Computed values

| Compound | Symmetry | Case | experiment | Method | Remark | Result |
|---|---|---|---|---|---|---|
| Al3B5N5P3 | #8 | - | - | optB88-vdW | doubtful: it includes the strain energy of another functional's geometry | heat of formation -0.78 eV/atom |
| BiMnS2Cl | #62 | neutral missing Cl atom (VCl), 40-atom simulation cell | - | DFT-PBEsol | not the ground state; doubtful: the moment doesn't fit the electron count, so bands are partly filled on this k-mesh | calculated largest spacing between adjacent energy levels near the Fermi level 0.505 eV |
| Ti4As3 | I-43d | Mn substituting for Ti, 1 in 16 | - | DFT (LDA) | - | average DOS within approximately ±0.4 eV of the Fermi level 0.813 states/eV per atom; spin polarisation of the electronic states near the Fermi level -1.47 %; total spin magnetic moment of the cell 3.719 μB; maximum atom-resolved spin moment 3.518 μB |
| InAl5P2Bi3As | P1 | - | - | DFT-PBEsol | - | alloy formation enthalpy from the Cm parent compounds InAl5P2Bi4 and InAl5P2As4 7.862 meV atom⁻¹ |
| CaZn3Ga | I4mm | - | - | r2SCAN+D3(BJ)-ATM+SOC | - | average DOS within approximately ±0.4 eV of the Fermi level 0.377 states/eV per atom |
| Bi4Mg4Na2KCs | #107 | - | - | DFT-PBEsol | doubtful: the gap is so narrow that the bands may be inverted | direction-averaged hole mass mh (harmonic mean) 0.414 m_e |
| CaB2C2 | #140 | Y atom occupying a Ca lattice site (YCa), 1/8 substitution | - | DFT-r2SCAN | - | a-axis length 5.343 Å; cell parameter along the c axis 7.350 Å; average distance from the dopant site to its 16 nearest neighbors 2.721 Å; relative variation of the volume per atom -0.673 % |
| AlMoTi2 | #123 | neutral missing Ti atom (VTi), supercell size: 32 atoms, reference: pure elements | - | DFT-HSE06 | doubtful: it includes the strain energy of another functional's geometry | defect formation enthalpy ΔHf 4.00 eV |
| Sr2V2O7 | C2/m | Ti substituting for V, 1 in 6 | undoped Sr2V2O7 (P-1): band gap = 2.97 eV (powder, UV-visible absorption edge) | HSE12s | - | calculated largest spacing between adjacent energy levels near the Fermi level 2.882 eV; calculated HOMO-LUMO gap 2.070 eV; total spin magnetic moment of the cell 1 μB; maximum atom-resolved spin moment 0.510 μB |
| zinc-blende BP | - | Fe atom occupying a B lattice site (FeB), 1/27 substitution | - | DD-RSH-CAM | - | total spin magnetic moment of the cell 1 μB; maximum atom-resolved spin moment 2.022 μB |
| Mo6Ta(11-20) surface | #148 | 5.9-Å-thick slab | - | DFT-HSE06 | doubtful: it includes the strain energy of another functional's geometry | γ_surf 3.57 J/m^2 |
| AlIn5N2As4 | #156 | neutral H interstitial (H_i), supercell size: 36 atoms, reference: pure elements | - | DFT-r2SCAN | - | defect formation enthalpy ΔHf -0.57 eV |
| Cu2GaAlO4 | Pmma | neutral O vacancy (next to 1 Al, 1 Cu and 2 Ga), 32-atom cell | undoped CuAl0.5Ga0.5O2 (alloy, R-3m): band gap = 2.84 eV (optical absorption) | BEEF-vdW | - | calculated largest spacing between adjacent energy levels near the Fermi level 1.842 eV; calculated HOMO-LUMO gap 1.842 eV |
| Rb2BaSn2Se4 | C2/m | (010) surface, 8.5 Å film | - | DFT-PBEsol | - | γ_surf 0.28 J/m^2 |
| Bi2PdRuHf2 | #122 | - | - | DFT-PBEsol | - | Hill-averaged shear modulus GH 50.10 GPa; Hill-averaged Young's modulus 133.4 GPa; C11 198.7 GPa; C12 97.33 GPa; C13 97.81 GPa; C33 203.3 GPa |
| Ba3ZrTa2O9 | P4/mmm | N substituting for O (site 2 of 4), 1 in 18 | - | SevenNet-l3i5 (machine-learned potential) | - | ΔE_sub 2.33 eV |
| TaNbCo4 | P-6m2 | neutral Co-on-Nb antisite, 36-atom cell | - | DFT-PBEsol | - | average DOS within approximately ±0.4 eV of the Fermi level 1.387 states/eV per atom; spin polarisation of the electronic states near the Fermi level -11.68 %; total spin magnetic moment of the cell 11.74 μB; maximum atom-resolved spin moment 1.013 μB |
| La2FeAlO6 | I4/m | (100) surface, 5.4 Å film | - | r2SCAN+rVV10 | not the ground state; doubtful: it includes the strain energy of another functional's geometry | γ_surf 1.35 J/m^2 |
| Hf2As | P31m | Pb substituting for As (site 1 of 2), 1 in 9 | - | MACE-MPA-0 (machine-learned potential) | - | ΔE_sub 3.58 eV |
| Ag2HgSiSeTe3 | Cm | (010) surface, 13.1 Å film | - | DFT-HSE06 | - | calculated minimum direct band gap 1.590 eV |
| InSr3O | #221 | neutral missing Sr atom (VSr), 40-atom simulation cell | - | DFT-r2SCAN | - | average DOS within approximately ±0.4 eV of the Fermi level 0.669 states/eV per atom |
| Bi2Te3 | - | neutral missing Te atom (VTe) (site 3 of 3) in a sheet, 30-atom simulation cell | - | DFT-HSE06 | - | EA 4.01 eV |
| Cu2YMg2Ge2(11-20) surface | #166 | 8.4-Å-thick slab | - | DFT-r2SCAN | - | γ_surf 1.13 J/m^2 |
| AlCrTaC(10-10) surface | #186 | 5.1-Å-thick slab | - | DFT-PBEsol | - | work function 4.53 eV |
| Nb3S4 | P63/m | Rh substituting for Nb, 1 in 12 | - | GFN1-xTB (tight binding) | - | average DOS within approximately ±0.4 eV of the Fermi level 0.915 states/eV per atom |
| Nb4TaCN4 | #107 | - | - | DFT-r2SCAN | - | cell volume per atom 10.9 Å³/atom |
| Zr2Hf3CN4(110) surface | #107 | 4.5-Å-thick slab | - | DFT-HSE06 | - | calculated band gap Eg 0.00 eV |
| PtSe4 | - | 2D sheet | - | DFT-HSE06 | - | calculated largest spacing between adjacent energy levels near the Fermi level 0.245 eV; calculated HOMO-LUMO gap 0.245 eV |
| RhIr2Cr | #119 | neutral missing Ir atom (VIr) (site 1 of 2), supercell size: 32 atoms, reference: pure elements | - | vdW-DF-cx | doubtful: it includes the strain energy of another functional's geometry | defect formation enthalpy ΔHf 2.86 eV |
| Ba2Ca3Ag2 | C2/m | - | - | mBEEF | doubtful: it includes the strain energy of another functional's geometry | heat of formation -0.21 eV/atom |
| Al5Ni2Rh2Ir(11-20) surface | #160 | 4.2-Å-thick slab | - | DFT-r2SCAN | - | mean nearest-neighbour (NN) spacing 2.495 Å; z_max − z_min of the slab's atomic positions 2.243 Å; shortest interatomic distance 2.462 Å |
| AgAlO2 | P63/mmc | Mo substituting for Ag, 1 in 8 | - | DFT-r2SCAN | - | total spin magnetic moment of the cell 5 μB |